First-principles data

Crystal  Symmetry  System  experiment  Theory  Remark  Result
α-Ga2O3  R-3c, no. 167  (0001) surface, d_slab = 6.7 Å  bulk Ga2O3 (corundum, R-3c): smallest direct gap 5.32 eV  LDA  -  calculated direct band gap 3.147 eV
CsHgBiF6  P312  (11-20) surface, 6.2 Å film  -  HSE06  -  calculated direct band gap 5.609 eV
KBa2BiO5  Immm, no. 71  (100) surface, d_slab = 8.6 Å  -  HSE06  -  calculated direct band gap 2.942 eV
KBiS2  P-3m1, no. 164  (10-10) surface, d_slab = 7.0 Å  bulk KBiS2 (alloy, Fm-3m): band gap 1.23 eV (diffuse reflectance)  TPSS  -  calculated direct band gap 2.041 eV
tetragonal LiYF4  -  (001) surface, d_slab = 10.7 Å  bulk LiYF4 (I41/a): optical gap 10.5 eV (host band transition energy)  r2SCAN+rVV10  -  calculated direct band gap 7.886 eV
CdS  R3m, no. 160  (11-20) surface, d_slab = 8.2 Å  bulk CdS (P63mc): band gap 2.5 eV (298 K)  HSE06  -  calculated direct band gap 2.730 eV
SrAg2Te2  I4/mmm, no. 139  (100) surface, d_slab = 4.2 Å  -  PBEsol  -  calculated direct band gap 0.220 eV
UN2  Fm-3m, no. 225  -  -  HSE06  -  calculated direct band gap 1.793 eV
GeSi2  P21/m, no. 11  (010) surface, 7.8 Å thick hydrogen-passivated film  -  HSE06  -  calculated direct band gap 1.832 eV; surface energy referenced to the bulk and molecular H2 0.157 J m-2
Bi2Sb4SeTe8  Cm, no. 8  two-dimensional structure, 1-layer-thick film  -  rVV10  -  calculated direct band gap 0.974 eV
Ag2TeI6  P-31m, no. 162  two-dimensional structure, 1-layer-thick film  -  HISS+SOC  -  calculated direct band gap 2.248 eV
Mg2CdZnS4  Cm, no. 8  (010) surface, d_slab = 9.9 Å  -  PBEsol  -  calculated direct band gap 2.580 eV
ZnMoO4  P2/c, no. 13  (001) surface, d_slab = 4.9 Å  ZnMoO4 (P2/c): optical gap 3.17 eV (at an unstated temperature, by optical absorption, on a powder of microcrystals)  LDA  -  calculated direct band gap 3.058 eV
GaAlSb2  I-42d, no. 122  (110) surface, d_slab = 13.0 Å  -  HSE06  -  calculated direct band gap 1.577 eV
Ta2SnO6  C2/m  (010) surface, 5.8 Å film  -  HSE06  -  calculated direct band gap 3.963 eV
CaAl2Si2-type BaMg2As2  P-3m1  (11-20) surface, 13.4 Å film  -  BLYP  -  calculated direct band gap 1.337 eV
GeSe  R-3m, no. 166  -  GeSe (orthorhombic layered, Pnma): smallest direct gap 1.21 eV (300 K, photoreflectance)  MVS  doubtful: the gap is so narrow that the bands may be crossed or inverted  calculated direct band gap 0.465 eV
La2NSeF  C2/m  (110) surface, 3.8 Å film  -  LDA  doubtful: the cells may differ in a second way, such as a distortion that only some of them made, so their differences needn't come from the stated change  calculated direct band gap 1.568 eV
AlSiP3  Pnma, no. 62  -  -  PBEsol  -  calculated direct band gap 1.151 eV
Sr3SeTe2  Immm  -  -  HSE06  -  calculated direct band gap 3.099 eV
Cs2CuAuCl2Br4  I4/mmm, no. 139  (100) surface, d_slab = 14.9 Å  -  HSE06  -  calculated direct band gap 1.586 eV
SrAsH  P21/m  -  -  PBEsol  -  calculated direct band gap 0.513 eV
RbTlZn2Sb2  P-3m1, no. 164  (11-20) surface, d_slab = 6.8 Å  -  r2SCAN  -  calculated direct band gap 0.772 eV
InAl3As2Sb2  R3m, no. 160  (11-20) surface, d_slab = 10.6 Å  -  LDA  -  calculated direct band gap 0.985 eV